DFT results

r2SCAN meta-GGA run on TcReAlO₆ (space group No. 102) finished: net magnetization = 0.00 μB/atom
r2SCAN meta-GGA run on NaAgN₂O₄ (space group No. 12) finished: net magnetization = 0.00 μB/atom
r2SCAN meta-GGA run on Co₃Mn₅As₂ (space group No. 131) finished: calculated density = 7.52 g/cm3, cohesive energy = 3.82 eV/atom, electronic density of states at the Fermi level N(E_F) = 0.46 per eV per atom
r2SCAN+rVV10 run on Rb2UBr6 (space group C2/m) finished: maximum atomic magnetic moment μ_max = 1.94 Bohr magnetons, magnetization = 0.00 T
r2SCAN+rVV10 run on WMnO₅ (space group No. 2) finished: atomic volume = 10.3 A^3/atom
DFT (PBE) run on BeOsHoB (space group No. 19) finished: E_f = -0.46 eV/atom
r2SCAN+U run on FeGeO₃ (space group No. 9) finished: maximum atomic magnetic moment μ_max = 3.38 Bohr magnetons, magnetization = 0.00 T, magnetic energy difference ΔE = E_other − E_FM (lowest-energy other order) = -14 meV per magnetic atom
r2SCAN meta-GGA run on CdBa₂H₆ (space group No. 225) finished: net magnetization = 0.00 μB/atom
r2SCAN+rVV10 run on LiRb₅C₃₆F₆ (space group No. 6) finished: atomic volume = 12.0 A^3/atom
r2SCAN meta-GGA run on ZrBaF₆ (space group No. 148) finished: atomic volume = 14.9 A^3/atom [experiment: ZrBaF6 (Cmme): volume = 15.02 Å³/atom (293 K, diffraction)]
r2SCANh run on ZrCaO₂ (space group No. 194) finished: calculated band-gap energy = 1.47 eV
r2SCAN meta-GGA run on FeLi₂S₂ (space group No. 7) finished: calculated density = 2.55 g/cm3, formation energy with respect to competing phases = 58 meV per atom, cohesive energy = 3.81 eV/atom
r2SCAN meta-GGA run on Li5Fe3O8 (space group P2/m) finished: calculated band-gap energy = 0.31 eV
r2SCAN meta-GGA run on NbLi₃O₄ (space group No. 31) finished: net magnetization = 0.00 μB/atom
r2SCAN meta-GGA run on AlScO₃ perovskite (space group No. 62) finished: net magnetization = 0.00 μB/atom
r2SCAN meta-GGA run on ZnLi₆Ge₂ (space group No. 187), ISPIN = 1 finished: E_f = -0.36 eV/atom
HSE06 hybrid DFT run on TaZrLuO₆ (space group No. 8) finished: atomic volume = 11.7 A^3/atom
HSE06 hybrid DFT run on ScAc₂LuO₆ (space group No. 14) finished: E_f = -3.60 eV/atom
r2SCAN+rVV10 run on Rh₃Mn₄Te₄ (space group No. 121) finished: net magnetization = 1.55 μB/atom
r2SCAN+U run on CrMnAgO₄ (space group No. 74) finished: net magnetization = 0.86 μB/atom
r2SCAN meta-GGA run on CeCo2As2 (space group I4/mmm) (remark: the magnetic order is undecided) finished: maximum atomic magnetic moment μ_max = 1.19 Bohr magnetons, magnetization = 0.20 T, abs(P(E_F)) = 33 % [experiment: saturation moment per atom = 0.2 μB (single crystal, 2 K, magnetization against field)]
r2SCAN+U run on TiFeO₃ (space group No. 30) finished: E_f = -2.51 eV/atom [experiment: TiFeO3 (R-3): formation enthalpy = -295.55 kcal/mol (298 K)]
r2SCAN+rVV10 run on K₃As₁₁ (space group No. 146) finished: E_f = -0.25 eV/atom
r2SCAN+U run on MnFe₂Sn₂O₁₀H₃ (space group No. 31) finished: atomic volume = 9.6 A^3/atom
DFT (PBE) run on In₂RuLi (space group No. 225) finished: E_f = -0.14 eV/atom
PBE force theorem run on Fe3Rh (space group Fm-3m), transition: Curie finished: Weiss constant θ from force-theorem J_ij = 1757 K, magnon bandwidth from the magnetic force theorem = 609 meV, force-theorem spin wave stiffness coefficient = 425 meV Å²
constrained RPA (on r2SCAN's bands without spin) run on CrCs₂I₄ (space group No. 64), bands: r2scan finished: U_cRPA (frontier d bands) = 3.6 eV, cRPA Hund's coupling J for the frontier d bands = 0.41 eV, U_cRPA/W for the frontier d states = 1.26, ratio (cost of electron transfer between two ions)/(orbital broadening by hopping) = 1.25
r2SCAN meta-GGA run on VNdGe₃ (space group No. 194) finished: E_f = -0.57 eV/atom
DFT (PBE) run on PaScSr₂O₆ (space group No. 14) finished: calculated density = 6.13 g/cm3, cohesive energy = 6.67 eV/atom
r2SCAN+U run on FeSr₉O₁₀ (space group No. 12) finished: maximum atomic magnetic moment μ_max = 3.10 Bohr magnetons, magnetization = 0.00 T, magnetic energy difference ΔE = E_other − E_FM (lowest-energy other order) = -15.7 meV per magnetic atom
r2SCAN meta-GGA run on Hf2NiAl3 (space group R-3m) finished: shear modulus G = 99.7 GPa, Young modulus = 242 GPa
r2SCAN+rVV10 run on PdCs₂I₂Br₂ (space group No. 65) finished: atomic volume = 43.6 A^3/atom